First-principles data

compound  space group  system  lab value  theory  remark  result
hexagonal In1 N2 Sc1  P-6m2  neutral indium self-interstitial (In(i)), pure-element reservoirs, 32-atom supercell  -  LDA  doubtful: it includes the strain energy of another functional's geometry  formation enthalpy 6.5 eV
monoclinic Sb4 Se3 Te3  C2/m  (010) facet, film 8.3 angstroms in thickness  -  PBEsol+D3(BJ)  -  calculated minimum direct band gap 0.881 eV
monoclinic Hf1 Se6 Ti1 Zr1  Cm  two-dimensional crystal, 1 monolayer  -  PET-OMat-S (machine-learned potential)  doubtful: it includes the strain energy of another functional's geometry  ΔEf -1.3 eV atom⁻¹
monoclinic Hf1 O8 Si2 Zr1  Cm  vanadium at the silicon position (site 2 of 2), 25% V-doped  -  HSE06  doubtful  calculated widest band gap in the vicinity of the Fermi level 3.310 eV
alpha-Bi2O3  P21/c  (100) surface, 10.8 Å film  -  PBEsol  -  ionization potential 4.5 eV
Re1 Si1 Ti1  -  (10-10) surface slab, ≈8-Å-thick layer with the outermost Re substituted by Co, indices in the ordered crystal's lattice basis  -  r2SCAN+SOC  doubtful  density of electronic states g(E) within roughly 0.2 eV on either side of the Fermi level 0.267 states/eV per atom
monoclinic S5 Se1 Th2  Pm  two-dimensional crystal, 2L  -  r2SCAN+rVV10  -  cleavage energy 0.3 J/m^2
Ta4GeC3  P-43m  neutral Ge vacancy, 64-atom cell  -  LDA  -  density of electronic states g(E) within roughly 0.4 eV on either side of the Fermi level 0.451 states/eV per atom
monoclinic Mo2 S1 Se2 Te1  P2_1/m  two-dimensional crystal, 1 monolayer  -  LDA  doubtful  E_vac − E_CBM 4.0 eV
rhombohedral C1 Se1 Zr2  R-3m  neutral carbon-site vacancy (V(C)), 28-atom host supercell  -  PBEsol  -  density of electronic states g(E) within roughly 0.4 eV on either side of the Fermi level 0.462 states/eV per atom
orthorhombic Mo2 Si8 Ta1 W1  Pmmm  indium at the silicon position (In(Si)) (next to 4 Mo, 5 Si and 1 Ta), 6.25% In-doped  -  r2SCAN  -  density of electronic states g(E) within roughly 0.4 eV on either side of the Fermi level 0.238 states/eV per atom
hexagonal indium nitride  -  (11-20) facet, film 7.1 angstroms in thickness  -  PET-OMat-S (machine-learned potential)  -  surface energy per unit area 1.3 J/m^2
trigonal titanium dioxide  P3_121  -  TiO2 (P42/mnm): volume = 10.40 Å³/atom (diffraction)  PET-OMat-S (machine-learned potential)  -  cell volume per atom 20 A^3/atom
2H-tungsten disulfide  P6_3/mmc  two-dimensional crystal, 2L  WS2 (R3m): ionisation energy = 5.74 eV (film, 1 layer)  revTPSS  -  ionization potential 5.4 eV
orthorhombic Ca1 Si2 Zr1  Amm2  (010) facet, film 10.2 angstroms in thickness  -  PBE  -  density of states at the Fermi level 0.696 states/eV per atom
rhombohedral Ga3 In2 P5  R3m  (11-20) facet, film 4.0 angstroms in thickness  -  PBEsol  -  ⟨dNN⟩ 2.347 angstrom; distance between the top and bottom atomic planes of the slab 2.754 angstrom; shortest nearest-neighbor distance 2.281 angstrom
Na2HgSI  P4/mmm  -  -  WC  -  G_Hill 9.21 GPa; E_Hill 24.40 GPa
rock-salt ScBi  Fm-3m  (001) surface, 5.9 Å film  -  LDA  doubtful  density of electronic states g(E) within roughly 0.2 eV on either side of the Fermi level 0.238 states/eV per atom
fluorite-type nickel disilicide  -  (111) facet, film 9.3 angstroms in thickness  -  PBEsol  -  surface energy per unit area 1.2 J/m^2
NaCl-type sodium bromide  -  (110) facet, film 10.6 angstroms in thickness  NaBr (Fm-3m): surface energy = 0.178 J/m² ((001) face, extrapolated to 0 K, cleavage or contact angle)  PBE  -  surface energy per unit area 0.3 J/m^2
tetragonal Nb1 Ru5 Ti4  P4/m  -  -  PBEsol  doubtful  density of electronic states g(E) within roughly 0.2 eV on either side of the Fermi level 0.346 states/eV per atom
orthorhombic Al1 Ge1 Na3 Se1  Ima2  (010) facet, film 13.8 angstroms in thickness  -  PBEsol  -  ionization potential 2.6 eV
triclinic Al1 Ga1 O3  P-1  neutral oxygen-site vacancy (V(O)) (4-fold site), pure-element reservoirs, 30-atom supercell  -  PBE  -  formation enthalpy 4.3 eV
NbMo2  P-3m1  (10-10) surface, 10.5 Å film  -  AM05  doubtful: the cells may differ in a second way, such as a distortion that only some of them made, so their differences needn't come from the stated change  electron work function 3.7 eV
delta-GaSe  P63mc  -  volume = 24.41 Å³/atom (diffraction)  PBE+D3(BJ)  -  cell volume per atom 24 A^3/atom
MoRu  P-6m2  (11-20) surface, 8.3 Å film  -  PBE  -  surface energy per unit area 2.6 J/m^2
chromium antimonide  -  (10-10) surface slab, around 10 Å in thickness  -  PBE  -  cell length a 4.021 angstrom; lattice constant b 5.882 angstrom; ⟨dNN⟩ 2.727 angstrom; vertical height h between the lowest and highest atoms 9.268 angstrom
orthorhombic Ge1 O4 Si1  C222_1  neutral oxygen self-interstitial (O(i)), 24-atom host supercell  -  PBEsol  -  maximum displacement of a host atom from its unrelaxed position 0.880 angstrom
Si2CGe  Pmn21  neutral Si-on-C antisite, 32-atom cell  -  PBE  -  mean outward relaxation of the nearest neighbours around the defect 0.301 angstrom; maximum displacement of a host atom from its unrelaxed position 0.313 angstrom
rock-salt ZrN  Fm-3m  (001) surface, 4.6 Å film  -  PBEsol  -  surface energy per unit area 1.6 J/m^2
FeCoNi  Imm2  (100) surface, 6.2 Å film  -  PET-OMat-S (machine-learned potential)  -  surface energy per unit area 2.4 J/m^2
tetragonal Hf1 O10 Zr4  I4/m  (100) facet, film 8.0 angstroms in thickness  -  LDA  -  ionization potential 4.4 eV